First-principles data

formula  symmetry  system  method  volume [A^3/atom]  measured
Rb4PdPtSe4  C2/m  -  SevenNet-l3i5 (machine-learned potential)  30.6  -
D022 TaPd3  I4/mmm  +1.2% uniaxial strain along [100]  r2SCAN+SOC  15.2  unstrained TaPd3 (I4/mmm): volume 15.01 Å³/atom (diffraction)
InGaZnO4  R3m, No. 160  under 8 GPa pressure  r²SCAN  11.3  -
AgGaS2  P3m1, No. 156  -  r²SCAN  18.9  AgGaS2 (I-42d): volume 21.15 Å³/atom (diffraction)
MoRu3RhAl3  Amm2, No. 38  -  MACE-MPA-0 (machine-learned potential)  14.0  -
Na2TlSbSe4  I-42m, No. 121  -  r²SCAN  30.8  -
Zn4OTeS2  P-42m, No. 111  -  SevenNet-0 (machine-learned potential)  20.2  -
ZnN2  C2/m, No. 12  -  r2SCAN+rVV10  13.4  -